DFT results

formula & symmetry & case & lab value & method & remark & calculated band gap [eV] \\
\hline
ScIn2GaO6 & P-6m2 & at 2 GPa & - & HSEsol & - & 3.22 \\
AlBNP & #156 & biaxial ε_∥ = +1%, (0001) plane & - & GW (G0W0@PBE) & - & 2.22 \\
Sn₂HfZrO₆ & #123 & - & - & RPBE & - & 1.77 \\
HfPtSi & #62 & - & - & DFT-HSE06 & doubtful: the step to a band edge, which was taken from another method's bands, may not hold here & 0.00 \\
CaSrTi₂O₆ & #25 & biaxial ε_∥ = -1.5%, (001) plane & - & r2SCANh & - & 3.43 \\
BaGeO₃ (barium metagermanate) & #38 & - & - & TASK & - & 2.18 \\
B₂AsSb & #115 & +2% biaxial (001) strain at constant perpendicular cell length & - & DFT-HSE06 & - & 1.38 \\
AgLiCu₂Te₂ & #164 & keeping the NaLiCu₂Te₂ lattice & - & LAK & doubtful: so small a gap may close between the k-points & 0.06 \\
In3AlAs4 & Cm & Cm order with 46% unlike pairs & - & DFT (LDA) & - & 0.19 \\
ilmenite-type manganese metagermanate & #148 & under 10 GPa & - & DFT-HSE06 & - & 3.76 \\
cubic calcium hafnium oxide & - & - & - & HSE06@PBE & - & 5.55 \\
wurtzite zinc(II) selenide & #186 & - & band gap = 2.8 eV (wurtzite, 0 K, direct) & DFT-r2SCAN & - & 1.95 \\
MgSn3Cd2O6 & P4mm & at 3 GPa & - & optB88-vdW & - & 0.36 \\
Sb₂SeTe₂ & - & nanosheet & - & GLLB-SC & - & 1.44 \\
TaNbCN & #160 & biaxial ε_∥ = +3%, (112̄0) plane & - & DFT (LDA) & - & 0.00 \\
MgZn₄O₅ & #44 & - & Mg0.2Zn0.8O (wurtzite, P63mc): band gap = 3.58 eV (film, 300 K, UV-Vis transmittance and reflectance) & HSE06@PBE & - & 2.87 \\